Simulation summary

PBEsol predicts that the (11-20) surface of Ti2CN (R-3m) (6.0 Å film) has a mean distance to the closest neighbouring atom of 1.999 angstrom, a separation of the film's two opposite outermost atomic planes of 4.549 angstrom and a shortest interatomic distance of 1.967 angstrom.
optB88-vdW gives a nanosheet of HfSe6TaZr (Cm) (2 monolayers) a vacuum work function of 5.15 eV.
PET-MAD-S 1.6 (machine-learned potential) predicts that the (110) surface of Na3Bi (Fm-3m) (10.7 Å film) has a surface energy per unit area of 0.35 J/m^2.
PBEsol+D3(BJ) gives Sn incorporated on the Ga sublattice (site 2 of 2) in AlGa2P3 (P3m1) (1/8 substitution) (remark: doubtful: it includes the strain energy of another functional's geometry) a substitution energy E_sub of 1.54 eV.
PBEsol predicts that a slab model of the (111) surface of iron (Fe) (thickness ≈ 7 Å, Ru substituted for the outermost Fe) has a N(E) within ~0.2 eV of E_F of 1.399 states/eV per atom, an electron spin polarization in an energy window around E_F of 22.90 % and a maximum atom-resolved spin moment of 2.418 μB.
r2SCAN gives CN2NbZr2(010) (Imm2) (slab thickness = 9.1 Å) a mean distance to the closest neighbouring atom of 2.175 angstrom, a separation of the film's two opposite outermost atomic planes of 6.948 angstrom and a shortest interatomic distance of 2.045 angstrom.
MACE-MPA-0 (machine-learned potential) gives CSi5(100) (Imm2) (slab thickness = 5.3 Å) a surface energy per unit area of 1.10 J/m^2.
PBEsol predicts that a neutral O-site vacancy (next to 2 Ga and 1 In) in AlGa2InO6 (Cm) (30-atom supercell, referenced to the pure elements) has a formation enthalpy of 3.01 eV.
PBE predicts that the (11-20) surface of HfMoN2 (P-6m2) (8.9 Å film) has a N(E) within ~0.2 eV of E_F of 0.618 states/eV per atom.
As measured, bulk CdSe (zincblende, F-43m) has a band gap of 1.7 eV (300 K). HSE06@PBE predicts that the (110) surface of zinc-blende CdSe (F-43m) (6.5 Å film) has a computed smallest direct gap of 2.268 eV.
PBE gives TiMoN2 (P-6m2) (remark: doubtful: it includes the strain energy of another functional's geometry) an E_form of -1.22 eV atom⁻¹.
In the lab, O8Rb3Ta (I-42m) shows a volume of 16.76 Å³/atom (diffraction). MACE-MPA-0 (machine-learned potential) predicts that O8Rb3Ta (I-42m) has a cell volume per atom of 17.8 Å3/atom.
PBE gives InGaS3 (R3c) an elastic stiffness c44 of 13.82 GPa, a polycrystalline Poisson's ratio ν (Hill average) of 0.368, a polycrystalline longitudinal sound velocity of 4.811 km/s, a transverse sound velocity v_t of the polycrystalline aggregate of 2.196 km/s and a Debye temperature from elastic constants of 268.2 K.
PBE gives the (11-20) surface of In3PAsSb (P3m1) (6.5 Å film) a CBM depth below vacuum of 4.37 eV.
mBJ predicts that Ge substituting for In in Cs2AgInCl6 double perovskite (Fm-3m) (1 in 4) has a maximum atom-resolved spin moment of 0.288 μB.
PBEsol gives Zn incorporated on the In sublattice in AlAs2In (R3m) (-1.2% biaxial strain in the (0001) plane (cubic {111}), 1 in 7 substituted) (remark: doubtful: it includes the strain energy of another functional's geometry) a substitution energy E_sub of 0.52 eV.
PBEsol gives O3SbTi(11-20) (R3m) (slab thickness = 8.5 Å) a vacuum work function of 3.27 eV.
As measured, AsSiTa (P4/nmm) has a volume of 16.03 Å³/atom (diffraction). PET-OMat-S (machine-learned potential) predicts that AsSiTa (P4/nmm) has a cell volume per atom of 16.3 Å3/atom.
PBEsol gives a neutral Zr-on-Hf antisite (site 2 of 2) in Hf3O8Zr (P-42m) (24-atom supercell, referenced to the pure elements) (remark: doubtful) a formation enthalpy of 0.31 eV.
PBEsol predicts that the (010) surface of AgCuSnSe3 (Cm) (6.2 Å film) has an E_vac − E_VBM of 5.06 eV.
PBE predicts that AlIn2N3(100) (Cmc2_1) (slab thickness = 10.3 Å) has a surface energy per unit area of 1.42 J/m^2.
PBEsol predicts that a nanosheet of BiSb3Se4Te2 has a CBM depth below vacuum of 4.87 eV.
SevenNet-0 (machine-learned potential) predicts that marcasite-type chromium diantimonide(010) (slab thickness = 3.4 Å) (remark: not the ground state) has a surface energy per unit area of 0.59 J/m^2.
PBE predicts that a (10-10)-oriented surface of dinickel germanide (Ni2Ge) (P6_3/mmc) (slab thickness = 10.5 Å) has a surface energy per unit area of 1.53 J/m^2.